DFT results

mBEEF predicts that rhombohedral ordered Mg0.75Zn0.25Se [R-3m] (at 2.5 GPa) has a calculated smallest direct gap of 1.942 eV.
HSE06 predicts that Ag2CuTaTe4 [P-42m] (at 3 GPa) has a calculated smallest direct gap of 2.228 eV.
HSE06 gives cubic LiCu3TiTe4 [P-43m] (+4.5% biaxial strain in the (111) plane, other dimensions held) a calculated smallest direct gap of 2.073 eV, an energy relative to the unstrained cell of 23.82 meV/atom and a mean in-plane stress, positive in tension of 3.001 GPa.
HSE06 gives 10H-zinc(II) sulfide (-1.6% biaxial strain in the (0001) plane) a calculated smallest direct gap of 3.439 eV. Experiment gives ZnS (sphalerite, F-43m) a band gap of 3.8 eV (p-type).
revM11 gives trigonal InAl5As3Sb3 [P3m1] a calculated smallest direct gap of 5.179 eV.
evGW@r2SCAN predicts that tetragonal tetrabromosilane [I-42m] has a calculated smallest direct gap of 8.393 eV.
DD-PBE0 gives tetragonal Ba2InO3F [P4/nmm] (+2% biaxial strain in the (001) plane) a calculated smallest direct gap of 5.171 eV.
HSE12 gives trigonal ordered Sn0.75Ge0.25S0.5Se1.5 [P3m1] (+1.2% uniaxial strain along [1-100]) a calculated smallest direct gap of 1.269 eV.
HSE06 predicts that K2MgPbTe4 [I-42m] has a calculated smallest direct gap of 1.038 eV.
PBEsol gives monoclinic Rb2InSbTe4 [P2/m] (on the lattice of Rb2YSbTe4) a calculated smallest direct gap of 0.757 eV.
M11-L gives orthorhombic Sc2S2Te [Immm] (+3% biaxial strain in the (100) plane) a calculated smallest direct gap of 1.581 eV.
LDA predicts that orthorhombic RbLi2F3 [Immm] (on the lattice of KLi2F3) has a calculated smallest direct gap of 7.904 eV.
LDA predicts that tetragonal ordered Sc0.5Al0.5N [P4/nmm] (remark: doubtful: the gap is so narrow that the bands may be crossed or inverted) has a calculated smallest direct gap of 0.123 eV.
HSE06 gives rhombohedral trizirconium tetranitride [R-3m] a calculated smallest direct gap of 2.105 eV. As measured, Zr3N4 (cubic (c-Zr3N4), I-43d) has a band gap of 1.6 eV.
LDA (VWN) gives MgO2 [Pa-3] a calculated smallest direct gap of 4.198 eV. Experimentally, MgO2 (Pa-3) has an optical gap of 4.41 eV (nanostructure, UV-Vis absorption).
evGW0@r2SCAN predicts that cubic K2HgSe [Fm-3m] has a calculated smallest direct gap of 2.907 eV.
HSE06 predicts that GaAlNP [P-4m2] (remark: doubtful) has a calculated smallest direct gap of 0.405 eV.
GW (G0W0 from HSE06) predicts that trigonal Ga6Se5S [P3m1] has a calculated smallest direct gap of 2.440 eV.
PBEsol predicts that monoclinic SrCa4CdSe6 [C2/m] (-3.6% biaxial strain in the (010) plane, other dimensions held) has a calculated smallest direct gap of 2.095 eV.
r2SCAN predicts that BaTl2Te4 [P4/nbm] (remark: doubtful: the gap is so narrow that the bands may be crossed or inverted) has a calculated smallest direct gap of 0.067 eV.
PBEsol predicts that Na2Ga2OSe3 [C2] (-0.5% uniaxial strain along [010]) has a calculated smallest direct gap of 1.903 eV.
PBEsol+D3(BJ) gives trigonal Mg2CdZn3Se6 [P3m1] a calculated smallest direct gap of 1.141 eV.
QSGW predicts that monoclinic Ba2BiNbO6 [C2/m] has a calculated smallest direct gap of 3.853 eV. As measured, Ba2BiNbO6 (double perovskite, R-3) has a smallest direct gap of 3.24 eV (film, UV-vis transmission and reflection).
r2SCAN predicts that cubic ordered Mg0.75Hg0.25S [P-43m] has a calculated smallest direct gap of 2.401 eV.